Computed values

* Y3Pt4As4 (Immm), on the lattice of Y3Ni4As4: HSE density of states within about 0.4 eV of the Fermi level 0.281 states/eV per atom
* YAlI (P-3m1): rev-vdW-DF2 volume 29.6 Å³ per atom
* Mo4Cu3 (Fmmm): r²SCAN+SOC (remark: doubtful: it includes the strain energy of another functional's geometry) formation energy 0.24 eV per atom
* W5Te8 (C2/m): AM05 density of states within about 0.4 eV of the Fermi level 0.561 states/eV per atom
* K2SrNb2O7 (I4/mmm): GGA-PBEsol elastic constant C13 44.64 GPa, elastic constant C33 136.6 GPa, elastic constant C44 33.29 GPa, Poisson's ratio (Hill average) 0.263, longitudinal speed of sound in a polycrystal 6.330 km/s, transverse speed of sound in a polycrystal 3.587 km/s
* Na3RuF7 (Cm): r²SCAN (remark: doubtful) electron effective mass 8.43 electron masses
* TlCuF3 (Pm-3m): GGA-PBEsol magnetic moment 0.04 μB per atom
* fct CoPt, -0.5% uniaxial strain along [001]: r²SCAN magnetic moment 1.22 μB per atom; vs experiment: unstrained CoPt (P4/mmm): net moment = 1.2 μB/atom
* MoRuGe (P-6m2): MACE-MPA-0 (machine-learned potential) lowest optical phonon at the zone centre (negative if imaginary) 58.66 cm⁻¹
* Ar (argon) (Im-3m), at 2 GPa: SCAN0 computed band gap 11.74 eV; vs experiment: Ar (Fm-3m) at ambient pressure: band gap = 14.16 eV (limit of the j=3/2 exciton series)
* RbCdCO3F (P-6m2): PBEsol+D3(BJ) computed smallest direct gap 1.640 eV; vs experiment: optical gap = 5.05 eV (powder, diffuse reflectance)
* Hf5IrGa2 (I4/mmm): HSE bulk modulus 133 GPa
* C10H8BI2N2 (P-1): r²SCAN+D3(BJ) formation energy -0.14 eV per atom
* Hf3CdC2 (P63/mmc): GGA-PBEsol density of states within about 0.4 eV of the Fermi level 0.393 states/eV per atom
* cubic BaZrO3 (Pm-3m), -2% biaxial strain in the (110) plane: GGA-PBEsol volume 14.2 Å³ per atom; vs experiment: unstrained BaZrO3 (Pm-3m): volume = 14.73 Å³/atom (diffraction)
* Y4As3 (R-3m), at 4 GPa: GGA-PBEsol density of states within about 0.2 eV of the Fermi level 0.350 states/eV per atom